Benchmark for C6H6ON2S2 (P21)

Volume. Calculations give 12.28 Å³/atom with vdW-DF, 10.59 Å³/atom with PBEsol+D3(BJ), 11.88 Å³/atom with vdW-DF2, 11.12 Å³/atom with r²SCAN+rVV10, 11.23 Å³/atom with rVV10, 11.33 Å³/atom with HSE06+D3(BJ), 11.34 Å³/atom with r²SCAN+D3(BJ)-ATM and 11.21 Å³/atom with r²SCAN+D3(BJ). Measurements give 11.79 Å³/atom (203 K, diffraction).